Computed values

CsCuMgS2 in Cmme by HSE06 hybrid DFT => calculated Eg^dir 3.28 eV, calculated Eg (with SOC) 3.27 eV
AgGa(IO3)4 in P-1 by HSE06 hybrid DFT => calculated Eg^dir 4.27 eV, calculated Eg (with SOC) 4.15 eV, calculated SOC-corrected minimum direct gap 4.15 eV
Li2Ti6O13 (lithium hexatitanate) in C2/m by HSE06 hybrid DFT => calculated Eg^dir 4.63 eV, calculated Eg (with SOC) 4.63 eV [measured: band gap = 3.52 eV (powder)]
columbite-type magnesium metavanadate by GW (G0W0@r2SCAN) => calculated Eg^dir 3.69 eV, VBM quasiparticle weight Z 0.72, QP weight at the CBM 0.71
LaAl(BO3)2 in R-3 by HSE06 hybrid DFT => calculated Eg^dir 7.15 eV, calculated Eg (with SOC) 7.08 eV
RbNa2BiCl6 in R3 by HSE06 hybrid DFT => calculated Eg^dir 5.15 eV, calculated Eg (with SOC) 3.98 eV, calculated SOC-corrected minimum direct gap 4.00 eV
ordered W0.75Mo0.25Te0.5Se1.5 in P-6m2 by GW (G0W0@r2SCAN) => calculated Eg^dir 1.12 eV, VBM quasiparticle weight Z 0.74, QP weight at the CBM 0.76, calculated Eg (with SOC) 0.98 eV, calculated SOC-corrected minimum direct gap 0.98 eV
SrIn2(P2O7)2 in C2/c by HSE06 hybrid DFT => calculated Eg^dir 6.05 eV, calculated Eg (with SOC) 5.85 eV
AgTiWO6 in C2/c by r2SCAN meta-GGA => calculated Eg^dir 0.53 eV, calculated Eg (with SOC) 0.47 eV
Sn(PO4)(OH) in P-1 by HSE06 hybrid DFT => calculated Eg^dir 5.27 eV, calculated Eg (with SOC) 5.28 eV, calculated SOC-corrected minimum direct gap 5.28 eV
CuGa2Se3Cl in Cm by HSE06 hybrid DFT => calculated Eg^dir 1.76 eV, calculated Eg (with SOC) 1.76 eV
FeAlO3 in Pnma by HSE06 hybrid DFT => calculated Eg^dir 3.74 eV
MgGa2Te2Se2 in P1 by HSE06 hybrid DFT => calculated Eg^dir 2.50 eV, calculated Eg (with SOC) 2.33 eV, calculated SOC-corrected minimum direct gap 2.33 eV
TlGdZnSe3 in Cmcm by HSE06 hybrid DFT => calculated Eg^dir 2.73 eV, calculated Eg (with SOC) 2.58 eV
Cs2HfI6 in Fm-3m by HSE06 hybrid DFT => calculated Eg^dir 3.05 eV, calculated Eg (with SOC) 2.79 eV, calculated SOC-corrected minimum direct gap 2.79 eV
Gd5As2O10I in C2/m by HSE06 hybrid DFT => calculated Eg^dir 4.07 eV, calculated Eg (with SOC) 4.03 eV
RbSeH·H2O in Cmc21 by HSE06 hybrid DFT => calculated Eg^dir 4.09 eV, calculated Eg (with SOC) 4.07 eV
Na2AlRh2O6 in C2/m by HSE06 hybrid DFT => calculated Eg^dir 1.99 eV
Nd(IO3)3 in P21/c by HSE06 hybrid DFT (remark: 4f levels left out) => calculated Eg^dir 4.91 eV, calculated Eg (with SOC) 4.82 eV, calculated SOC-corrected minimum direct gap 4.82 eV
Ca2CoTaO6 in P2_1/m by HSE06 hybrid DFT => calculated Eg^dir 3.12 eV, calculated Eg (with SOC) 3.09 eV
CsCrGe2Cl8 in P-3 by r2SCAN+U+rVV10 => calculated Eg^dir 2.34 eV
CsLaGeS4 in P2_1/m by HSE06 hybrid DFT => calculated Eg^dir 3.50 eV, calculated Eg (with SOC) 3.29 eV [measured: CsLaGeS4 (P212121): band gap = 3.6 eV; CsLaGeS4 (orthorhombic): band gap = 3.6 eV (single crystal)]
Pu3O4Te in P4/mmm by HSE06 hybrid DFT => calculated Eg^dir 0.45 eV
RaCoP2O7 in P-1 by r2SCAN+U => calculated Eg^dir 3.85 eV, calculated Eg (with SOC) 3.83 eV
Tl3Y2ScTe6 in C2/m by HSE06 hybrid DFT => calculated Eg^dir 1.40 eV, calculated Eg (with SOC) 0.71 eV, calculated SOC-corrected minimum direct gap 1.13 eV
C24H20I2N4O10 in P-1 by HSE06 hybrid DFT => calculated Eg^dir 2.22 eV, calculated Eg (with SOC) 2.15 eV, calculated SOC-corrected minimum direct gap 2.17 eV
PdAuF6 in P2_1/c by r2SCAN meta-GGA => calculated Eg^dir 0.82 eV, calculated Eg (with SOC) 0.42 eV
Na5V3F14 in Cccm by r2SCAN+U => calculated Eg^dir 1.80 eV
K3NaZn2Sn2 in Pm by HSE06 hybrid DFT => calculated Eg^dir 0.82 eV, calculated Eg (with SOC) 0.46 eV, calculated SOC-corrected minimum direct gap 0.82 eV
Ag2HgCl4 in I-42m by HSE06 hybrid DFT => calculated Eg^dir 2.54 eV, calculated Eg (with SOC) 2.49 eV, calculated SOC-corrected minimum direct gap 2.49 eV
CsAs4O6Br in P6/mmm by r2SCAN+rVV10 => calculated Eg^dir 3.88 eV
LiAlO2 (lithium metaaluminate) in I4_1/amd by HSE06 hybrid DFT => calculated Eg^dir 8.32 eV, calculated Eg (with SOC) 8.10 eV